Calculated properties

| formula | space group | case | method | remark | result | experiment |
|---|---|---|---|---|---|---|
| CHf4O | Cmmm | - | PBEsol | - | volume per atom 15.5 A^3/atom | - |
| NaCaIrH6 | P4/nmm | +1.6% biaxial strain in the (001) plane | HSE06 | - | unit-cell parameter a 5.226 Å; c lattice constant 7.188 Å; theoretical density 4.421 g/cm^3; mean nearest-neighbor separation 1.871 Å; minimum first-shell coordination distance d_min of Ca 2.528 Å; maximum distance from Ca to its first-shell neighbors 2.613 Å | - |
| Hf2O9Pb3Zr | Cm | on the lattice of Pb3ZrTi2O9 | r2SCAN | - | mean nearest-neighbor separation 2.079 Å; d_avg (Hf site to first-shell neighbours) 2.025 Å | - |
| FeO3Tl | R-3 | +2.25% shear strain between [1-100] and [11-20] | PBEsol | - | net spin moment 0.00 μ_B/atom | - |
| digallium tetrabromide | C2/m | at 6 GPa | LDA | - | volume per atom 24.7 A^3/atom | - |
| C23H11F5O2S2 | P-1 | at 1.5 GPa | sX-LDA | - | calculated electronic band gap 1.70 eV | - |
| As3Be4Cs | P4/mmm | - | LDA | - | bulk modulus B0 54 GPa | - |
| Hf | Pm-3n | - | OFR2 | - | volume per atom 21.8 A^3/atom | Hf (P63/mmc): volume = 22.38 Å³/atom (diffraction) |
| CaPbSSe | P4mm | - | SevenNet-0 (machine-learned potential) | without LO-TO splitting | maximum zone-center phonon frequency (no LO-TO splitting) 215 1/cm | - |
| Ge2Ir6Si | P-62m | on the lattice of Ni6Ge2Si | PET-OMat-S (machine-learned potential) | - | C11 713.4 GPa; C12 587.8 GPa; C13 773.5 GPa; C33 387.6 GPa; C44 264.2 GPa | - |
| KNaTa2O6 | Amm2 | - | LDA | doubtful | mh* (harmonic average over directions) 1.518 m₀ | - |
| Al5Mo | R-3c | - | PET-MAD-S 1.6 (machine-learned potential) | - | ΔHf -0.26 eV/atom | - |